{"formula": "Fe3Li3Se4", "sg": "#8", "case": "-4.5% biaxial strain in the (001) plane", "xc": "SevenNet-l3i5 (machine-learned potential)", "remark": "doubtful: it relaxed to a cell whose proportions differ from the given one's by over 8%", "volume [A^3/atom]": 19}
{"formula": "Ba2PbHfO6", "sg": "#123", "xc": "GGA-PBEsol", "volume [A^3/atom]": 15}
{"formula": "BaHfTi2O7", "sg": "#74", "xc": "MACE-MPA-0 (machine-learned potential)", "volume [A^3/atom]": 13}
{"formula": "trigonal Te", "sg": "#152", "case": "+0.75% uniaxial strain along [11-20]", "xc": "r²SCAN+D3(BJ)", "volume [A^3/atom]": 34, "observed": "unstrained Te (P3121): volume 34.00 Å³/atom (diffraction)"}
{"formula": "LiNbO3", "sg": "#127", "xc": "SCAN", "volume [A^3/atom]": 12, "observed": "LiNbO3 (R3c): volume 10.61 Å³/atom (293 K, diffraction)"}
{"formula": "Hf2ZrSnO8", "sg": "#1", "case": "+1.6% uniaxial strain along [001]", "xc": "r²SCAN", "volume [A^3/atom]": 12}
{"formula": "Nb2CrN3", "sg": "#71", "xc": "GGA-PBE", "volume [A^3/atom]": 10}
{"formula": "Cd3SiTe", "sg": "Pmmm", "xc": "MACE-MPA-0 (machine-learned potential)", "remark": "doubtful: it relaxed to a cell whose proportions differ from the given one's by over 8%", "volume [A^3/atom]": 26}
{"formula": "SnO2", "sg": "#20", "xc": "GGA-PBE", "volume [A^3/atom]": 24, "observed": "SnO2 (P42/mnm): volume 11.92 Å³/atom (diffraction)"}
{"formula": "B4AsSb3", "sg": "#8", "case": "at 0.5 GPa", "xc": "r²SCAN", "volume [A^3/atom]": 17}
{"formula": "Sn2ZrTiO6", "sg": "P4mm", "case": "at 8 GPa", "xc": "GGA-PBE", "volume [A^3/atom]": 13}
{"formula": "cubic perovskite AgNbO3", "xc": "MACE-MPA-0+D3(BJ) (machine-learned potential)", "volume [A^3/atom]": 13, "observed": "AgNbO3 (Pbcm): volume 12.15 Å³/atom (292 K, diffraction)"}